Calculated properties

1. trigonal ZnCdBa2O2S2 in P3m1: LDA+U (remark: doubtful) hole mass (harmonic mean over directions) 0.594 m_e
2. cubic GaHf3C in Pm-3m: DFT-PBEsol volume 17.0 Å³ per atom
3. tetragonal Cu3Ti2 in I4/mmm: DFT-HSE06 (remark: doubtful: the k-mesh, or the interpolation on it, may be too coarse) magnetic moment 0.30 μB per atom
4. orthorhombic Zr2BC in Cmcm: DFT-PBEsol lowest optical phonon at the zone centre (negative if imaginary) 117.1 cm⁻¹
5. CsCl-type AlFe: DFT-r2SCAN formation energy -0.14 eV per atom; vs expt.: formation enthalpy = -50 kJ/mol (B2)
6. B2 RhSc: DFT-r2SCAN volume 16.6 Å³ per atom; vs expt.: volume = 16.45 Å³/atom (diffraction)
7. monoclinic CaAg2SiSSe3 in Cm: M06 calculated smallest direct gap 3.146 eV
8. rhombohedral SnCd4Se5 in R-3m: DFT (LDA) calculated band gap 0.00 eV
9. Cd7Se6Te in R3m: DFT-r2SCAN formation energy -0.72 eV per atom
10. RuAg6Pd2 in Immm: GAM (remark: doubtful: it includes the strain energy of another functional's geometry) formation energy 0.20 eV per atom
11. tetragonal Nb5Se2 in I4/mmm: r²SCAN+D3(BJ) (remark: without LO-TO splitting) highest zone-center phonon 237 cm⁻¹
12. CsRbAgBi in P21/m: DFT-PBEsol volume 40.1 Å³ per atom